* Li2NiVF7 (Imma): PBE+U lattice parameter along the a axis 7.355 Å, lattice parameter b 10.36 Å, c-axis lattice parameter 6.971 Å
* As1 K1 O4 Tl2 (I-42m): HSE06 hybrid DFT calculated minimum vertical band gap 1.648 eV
* Cd2 Eu1 Sb2 (P-3m1), at a pressure of 6 GPa: LDA+U magnetic moment 1.40 μB per atom [expt.: Cd2 Eu1 Sb2 (trigonal, P-3m1) at ambient pressure: saturation moment per atom = 1.4 μB (single crystal, in a saturating field, 2 K, isothermal magnetisation)]
* Al1 In1 P1 Sb1 (P3m1), biaxially strained by +2% in the (10-10) plane: PET-OMat-S (machine-learned potential) total energy per atom referenced to zero strain 6.096 meV per atom, average in-plane normal stress (+ tensile, − compressive) 1.756 GPa
* Fe2 Sb1 Te1 (P-6m2), +0.8% uniaxial strain parallel to [0001]: DFT (PBEsol) lattice parameter along the a axis 3.958 Å, c-axis lattice parameter 4.976 Å, volumetric mass density 8.881 g/cm³, average distance from each atom to its closest neighbor 2.542 Å, shortest center-to-vertex distance in the Sb coordination polyhedron 2.603 Å, maximum distance from Sb to its first-shell neighbors 2.603 Å
* Hf1 O4 S4 Sn3 (Cmmm): DFT (PBEsol) density of electronic states g(E) within roughly 0.4 eV on either side of the Fermi level 0.158 states/eV per atom
* RbCdSb (P4/nmm), +2.4% biaxial strain in the (001) plane: r2SCAN meta-GGA average volume per atom 35.5 Å3/atom
* CuPt-ordered In2PAs (R3m), +1.5% biaxial strain in the (10-10) plane: r2SCAN meta-GGA average volume per atom 27.6 Å3/atom
* Cu1 O3 W1 (Pm-3m), using the LiWO3 cell parameters: DFT (PBEsol) (remark: without LO-TO splitting) highest Γ-point phonon frequency 670 cm^-1
* LaPb2TaO6 (C2/m): PET-OMat-S (machine-learned potential) average volume per atom 15.8 Å3/atom
* Ge1 Si7 (R3m), +3% uniaxial strain parallel to [0001]: GFN1-xTB (tight binding) (remark: doubtful: the gap is so narrow that the bands may be inverted) electron effective mass 0.31 mₑ
* Al1 As2 In3 P2 (R3m), -0.75% uniaxial strain parallel to [1-100]: DFT (PBE) electron effective mass 0.03 mₑ